Computed values

Within SevenNet-0 (machine-learned potential), Ge₃Si₄Sn₃ in Imm2, #44 (uniaxially strained by +1.5% along [010]) is found to have a volume of 25.4 Å³ per atom. Within rev-vdW-DF2, AsFPt in P3m1, #156 (at 2 GPa) is found to have a volume of 16.2 Å³ per atom. Within LAK, CoMo₂Ru₅ in Amm2, #38 (biaxial ε∥ = +2%, (010) plane) is found to have a volume of 14.5 Å³ per atom. Within PBEsol, rutile GeO2 in P42/mnm (+1% biaxial strain in the (001) plane) is found to have a volume of 9.6 Å³ per atom. As measured, unstrained GeO2 (P42/mnm) has a volume of 9.23 Å³/atom (diffraction). BiO₃Sc in Cc, #9 was studied in PBEsol, where its volume equals 13.5 Å³ per atom. As measured, BiO3Sc (C2) has a volume of 13.73 Å³/atom (diffraction). Within r²SCAN+D3(BJ), Br₃OTa in C2/m, #12 is found to have a volume of 24.7 Å³ per atom. Within PBE, NbTaC2 in P4/mmm is found to have a volume of 11.2 Å³ per atom. W in Im-3m, #229 (biaxial ε∥ = -3%, (001) plane) was studied in GFN1-xTB (tight binding), where its volume equals 16.6 Å³ per atom. Experimentally, unstrained W (Im-3m) has a volume of 15.85 Å³/atom (298 K, diffraction). Within PET-OMat-S (machine-learned potential), Ga₃N₅Sb₂ in R3m, #160 is found to have a volume of 14.9 Å³ per atom. IrMo₂ in Fm-3m, #225 (at 3 GPa) was studied in PET-OMat-S (machine-learned potential), where its volume equals 17.9 Å³ per atom. O₅SnW in Pm, #6 was studied in RPBE, where its volume equals 14.2 Å³ per atom. Within PBEsol, Sn2Ge3SiN8 in Cm (+1.2% uniaxial strain along [001]) is found to have a volume of 10.8 Å³ per atom. AlAsGa₂P₂ in P3m1, #156 (biaxial ε∥ = -2.4%, (0001) plane) was studied in GFN1-xTB (tight binding), where its volume equals 21.6 Å³ per atom. Within PBE, rutile HfO2 in P42/mnm is found to have a volume of 12.5 Å³ per atom. Experimentally, HfO2 (P21/c) has a volume of 11.53 Å³/atom (diffraction). Ca₆GeO₂Sn in I4/mmm, #139 was studied in PET-OMat-S (machine-learned potential), where its volume equals 22.1 Å³ per atom. SnSi7C8 in P3m1 was studied in PBEsol, where its volume equals 11.0 Å³ per atom. Within MACE-MPA-0 (machine-learned potential), K₂Te in Pnma, #62 is found to have a volume of 41.2 Å³ per atom. In experiments on K2Te (Fm-3m), the volume is 45.15 Å³/atom (diffraction). Within LDA, AsNbO₄ in Cmmm, #65 is found to have a volume of 11.6 Å³ per atom. RbPbBr2I in P4/mmm was studied in PBE, where its volume equals 45.7 Å³ per atom. In2Ga4As5Sb in P3m1 (+2% uniaxial strain along [11-20]) was studied in PBE+D3, where its volume equals 26.4 Å³ per atom. AlIn₄P₅ in R3m, #160 was studied in PBEsol, where its volume equals 24.4 Å³ per atom. GdGeLiO₄ in Pnma, #62 was studied in PBE+U, where its volume equals 13.5 Å³ per atom. Ge8Se3Te5 in Cm (-1.5% biaxial strain in the (001) plane) was studied in PET-OMAD-S (machine-learned potential), where its volume equals 24.2 Å³ per atom. S in Pm-3m, #221 was studied in rSCAN, where its volume equals 16.9 Å³ per atom. Experiment gives S (Fddd) a volume of 25.76 Å³/atom (298 K, diffraction).